Simulation summary

Compound & Space group & System & Theory & Remark & Result & experiment \\
\hline
Mg15SnB144N16 & R3m & - & r2SCAN & - & theoretical density 2.70 g/cm^3; E_hull (compound itself excluded from the hull) 12 meV per atom; E_coh per atom 6.08 eV atom⁻¹ & - \\
RbInTe2 & I4/mcm & (301) surface & r²SCAN+rVV10 & - & surface energy 0.36 J/m2 & - \\
(110)-oriented Rh2CdSi surface & P4/mmm & - & r2SCAN & - & E_vac − E_F 4.46 eV & - \\
Pb3TeO6 & C2/m & - & r2SCAN & - & energy separation between the CBM and the opposite-spin conduction band edge 0.00 eV; CB to CB+1 separation ΔE at the CBM k-point 1.53 eV; smallest energy separation to the next band among states near the valence band maximum 0.70 eV; hole effective mass in the lightest direction 0.72 m_e; m_h* along the heaviest direction 4.47 m_e; absolute VBM offset between spin channels 0.00 eV & - \\
Ba2CuF6 & Cmce & - & r²SCAN+U+rVV10 & - & ΔH_f -3.48 eV atom⁻¹ & - \\
Lu2ZrO5 & C2/c & - & the study of doping limits (r²SCAN, against HSE06's band edges) & - & VBM-referenced Fermi energy at the hole-doping limit 2.18 eV; E_C − E_F at the n-type doping limit 0.84 eV; lesser of the p-type doping limit above E_V and the n-type doping limit below E_C 0.84 eV & - \\
(001)-oriented Fe3Al4 surface & I4/mmm & - & BEEF-vdW, on RPBE's structures & - & BEEF-vdW oxygen adsorption energy E_ads -1.41 eV; BEEF-vdW nitrogen adsorption energy E_ads -0.81 eV; BEEF-vdW adsorption energy of N relative to that of O 0.59 eV & - \\
BaAs2O6 & C2/c & - & r2SCAN & - & ΔH_f -1.91 eV atom⁻¹ & - \\
SrCa2Ti2O7 & Cmc21 & - & HSE06 & - & magnetic moment per atom 0.00 μ_B/atom & - \\
Y2ZrO5 & P21/c & - & HSE06 & - & calculated bandgap 5.53 eV & - \\
(001)-oriented Er2TeO6 surface & P42/mnm & - & r2SCAN & - & surface energy 1.47 J/m2 & - \\
InSbSi2Te6 & P312 & - & HSE06 & - & calculated direct band gap 1.32 eV; calculated band gap in the presence of spin-orbit coupling 0.44 eV & - \\
Zr4AlSi & I422 & - & RPBE & - & ΔE_N (RPBE) -2.43 eV & - \\
Ca3Ga2O6 & I4/mmm & - & HSE06 & - & calculated direct band gap 4.18 eV; theoretical density 4.38 g/cm^3; E_hull (compound itself excluded from the hull) 86 meV per atom & - \\
(110)-oriented ordered CeSe0.5S0.5 surface & P4/mmm & - & r²SCAN+rVV10 & - & E_vac − E_F 2.36 eV & - \\
Y3GaN2 & P63/mmc & (10-10) surface & r2SCAN & - & surface energy 1.07 J/m2 & - \\
Cd2GeO4 (cadmium orthogermanate) & Pnma & - & r²SCAN+rVV10 & - & V/N 15.8 Å3/atom & volume 13.54 Å³/atom (diffraction) \\
(10-10)-oriented Co3Pd surface & P63/mmc & - & r2SCAN & - & E_vac − E_F 4.74 eV & - \\
Heusler Co2HfAl & - & - & r2SCAN & - & magnetic moment per atom 0.00 μ_B/atom & saturation moment per atom 0.205 μB \\
Li3TeSe3Cl & R3m & - & HSE06 & - & calculated bandgap 2.57 eV & - \\
(0001)-oriented Y3Ni2In3 surface & P-62m & ISPIN = 1 & r2SCAN & - & surface energy 1.29 J/m2 & - \\
(20-21)-oriented delta′-niobium nitride surface & - & - & PBEsol & - & surface energy 2.57 J/m2 & - \\
Co4ZnGa11 & P2/m & - & r2SCAN & - & ΔH_f -0.19 eV atom⁻¹ & - \\
(101)-oriented Sn4SbSe7 surface & Cm & - & RPBE & - & surface energy 0.01 J/m2 & - \\
cubic barium calcium tungstate & - & - & HSE06 & - & calculated direct band gap 4.32 eV & Ba2CaWO6 (I4/m): optical gap 3.6 eV (at room temperature, from the onset of optical absorption) \\
Gd2Mo3O12 (gadolinium molybdate) & P-421m & - & r²SCAN+U & - & E_f(V_O) at the surface 3.63 eV & - \\
AlGeO3 & P-31m & neutral O vacancy, O-rich & HSE06 & - & ΔE_f 4.60 eV & - \\
LiNbF6 (lithium hexafluoroniobate) & R-3 & (01-12) surface plane & HSE06, as a correction to r²SCAN+rVV10 & - & HSE06 ionisation potential (IP) 12.06 eV; E_vac − E_CBM (HSE06, most stable face) 4.45 eV & - \\
SmInS3 & Pmc21 & - & HSE06 & 4f levels left out & calculated bandgap 2.22 eV & - \\
BiHgO3 & R3 & - & HSE06 & - & calculated bandgap 1.60 eV & - \\
Ag4HgGa3(SO4)8 & C2/m & - & r²SCANh & - & ΔH_f -1.34 eV atom⁻¹ & - \\
Ca2FeTeO6 & P21/c & - & r²SCAN+U & - & K_0 143 GPa & - \\